Calculated properties

Task: estimate the WC result for MgLaSn (I4/mmm) (remark: doubtful: the average over energy may be far from the value at the Fermi level itself, and can even change the other way).
Answer: N(E) within ~0.2 eV of E_F 0.538 states/eV per atom

Task: estimate the rVV10 result for GaPGeS (P3m1).
Answer: average volume per atom 23 Å³/atom

Task: estimate the PET-OMAD-S (machine-learned potential) result for ScAl2 (P6/mmm).
Answer: frequency of the lowest Γ-point optical mode (negative values denote imaginary frequencies) 143.0 1/cm

Q: What does DFT-HSE06 give for MnTe (I-4m2)?
A: The average volume per atom is 32 Å³/atom.
When MnTe (P63/mmc) is measured, the volume is 24.89 Å³/atom (diffraction).

Q: What does DFT-HSE06 give for PdAl2 (Fm-3m) (+2.25% shear strain between [110] and [001])?
A: The N(E) within ~0.2 eV of E_F is 0.328 states/eV per atom, the mean Fermi speed is 12.40 10⁵ m/s, the strain energy is 1.512 meV/atom and the shear stress is 1.145 GPa.

Task: estimate the HSE06+D3 result for orthorhombic SiS2.
Answer: computed lowest direct band-gap energy E_dir 4.502 eV

Q: What does DD-r²SCANH give for RbLiBr2 (Immm) (-0.75% uniaxial strain parallel to [100])?
A: The computed energy band gap is 7.3 eV.

Q: What does DFT-r2SCAN give for InAl4Sb4P (Cm) (remark: doubtful)?
A: The mean high-frequency relative permittivity is 10.58 and the n_avg (long-wavelength limit, mean over directions) is 3.253.

Task: estimate the PET-MAD-S 1.6 (machine-learned potential) result for MgYAuGa (F-43m) (remark: without LO-TO splitting).
Answer: maximum zone-center phonon frequency (no LO-TO splitting) 208 1/cm

Task: estimate the DFT-PBEsol result for Sr2TaNO3 (Cmcm) (remark: without LO-TO splitting).
Answer: maximum zone-center phonon frequency (no LO-TO splitting) 980 1/cm

Task: estimate the DFT (LDA) result for CoBi (P63/mmc).
Answer: Debye temperature from elastic constants 293.0 K

Task: estimate the BEEF-vdW result for AuGaS2 (I-42d).
Answer: heat of formation -0.4 eV atom⁻¹